Within r2SCAN meta-GGA, L12 Pt3Sn (+1% biaxial strain in the (111) plane) (remark: without LO-TO splitting) is found to have a highest Γ-point phonon frequency of 168 1/cm. As measured, Ge5La (Immm) has a band gap of 0 eV (a metal, no gap). Ge5La (Immm) was studied in vdW-DF3-opt1, where its calculated energy gap equals 0.00 eV. Within WC, Cu2Sb (Fm-3m) is found to have an average DOS within approximately ±0.2 eV of the Fermi level of 0.368 states/eV per atom and a mean magnitude of the group velocity on the Fermi surface of 9.187 10⁵ m/s. Within PET-OMAD-S (machine-learned potential), BeZn3S2Se2 (R3m) is found to have a shear modulus (VRH average) of 34.85 GPa, an E_VRH of 90.02 GPa, an elastic constant C11 of 123.7 GPa, an elastic constant C12 of 47.76 GPa, an elastic constant C13 of 40.79 GPa and an elastic constant C33 of 141.8 GPa. In the lab, O4VY (I41/amd) shows a band gap of 3.8 eV. wakefieldite (O4VY) was studied in WC, where its calculated energy gap equals 2.86 eV. HfNi3Zn4 (I4/mmm) was studied in r2SCAN meta-GGA, where its average DOS within approximately ±0.2 eV of the Fermi level equals 0.398 states/eV per atom. BaFNSr (R3m) was studied in HSE06 hybrid DFT, where its formation enthalpy equals -1.85 eV per atom. Within GGA-PBEsol, Ga4NP3 (R3m) is found to have a lowest ω_opt(Γ) (< 0 if imaginary) of 63.52 1/cm. chalcopyrite As2GeMg was studied in r2SCAN-L, where its mean atomic volume equals 24.7 Å³/atom. IBrCl2 (Cm) was studied in PET-OMat-S+D3(BJ) (machine-learned potential) (remark: doubtful: the cell and its end members may not have kept one structure), where its energy of mixing ΔE_mix (reference states: ICl and BrCl, both in space group Cm) equals 1.499 meV per atom. Within PET-MAD-S 1.6 (machine-learned potential), Hf3InTi2 (Cmmm) (at 3 GPa) is found to have a lowest ω_opt(Γ) (< 0 if imaginary) of 102.9 1/cm. B2CuO4 (C2/c) was studied in DFT-LDA (remark: not the ground state; doubtful: it includes the strain energy of another functional's geometry), where its formation enthalpy equals -2.06 eV per atom. ScPtCuIn (F-43m) was studied in HSE06 hybrid DFT, where its lowest ω_opt(Γ) (< 0 if imaginary) equals 77.44 1/cm. In experiments on unstrained In (bct, I4/mmm), a = 3.251, c = 4.947 Å (293 K). In experiments on unstrained In (distorted ccp, I4/mmm), the density is 7.31 g/cm³. In (I4/mmm) (+0.8% uniaxial strain along [110]) was studied in r2SCAN meta-GGA, where its lattice constant a equals 3.219 Å, its c-axis lattice parameter equals 5.085 Å, its density equals 7.236 g cm⁻³, its average distance from each atom to its closest neighbor equals 3.219 Å, its shortest In–neighbor distance in the first coordination shell equals 3.219 Å and its longest In bond length in the first coordination shell equals 3.420 Å. Within r2SCAN meta-GGA, Cs2Sr2PAs (P4mm) is found to have an electron effective mass m* of 0.26 m0. Within PET-OMat-S (machine-learned potential), Sr2MnHgO2Se2 (Cm) is found to have a mean atomic volume of 23.4 Å³/atom. NiCu3 (Cmmm) was studied in DFT-LDA, where its mean atomic volume equals 10.7 Å³/atom. As measured, Al0.5In0.5N (alloy, wurtzite, P63mc) has an optical gap of 2.56 eV (film, sputtered on sapphire, degenerate n-type 10^20-10^21 cm-3, Burstein-Moss shifted). AlInN2 (R-3m) (at 3 GPa) was studied in HSE06 hybrid DFT, where its calculated min. direct gap equals 3.678 eV. C2NbV (Pmm2) was studied in MS-PBEl, where its mean atomic volume equals 10.4 Å³/atom. Ca6MgCd3Ga2 (I4mm) was studied in optB86b-vdW, where its average DOS within approximately ±0.4 eV of the Fermi level equals 0.611 states/eV per atom. Within r2SCAN meta-GGA, Al4Ta2Ti (I4/mmm) is found to have a density of 7.237 g cm⁻³, an average distance from each atom to its closest neighbor of 2.683 Å, a lattice constant a of 6.636 Å, a c-axis lattice parameter of 5.394 Å and an average of the 4 shortest interatomic distances from the Ti site of 2.826 Å. Within GGA-PBEsol, Cs2F6InNa (Fm-3m) is found to have a calculated energy gap of 5.54 eV. Within r2SCAN+rVV10, FeNiZn2 (P4/mmm) is found to have an average DOS within approximately ±0.2 eV of the Fermi level of 0.422 states/eV per atom, a mean magnitude of the group velocity on the Fermi surface of 4.970 10⁵ m/s, a degree of spin polarisation around E_F of -32.75 % and a highest spin moment of any atom of 2.804 Bohr magnetons. HfPd2Te6 (R-3) was studied in BEEF-vdW, where its mean atomic volume equals 29.2 Å³/atom.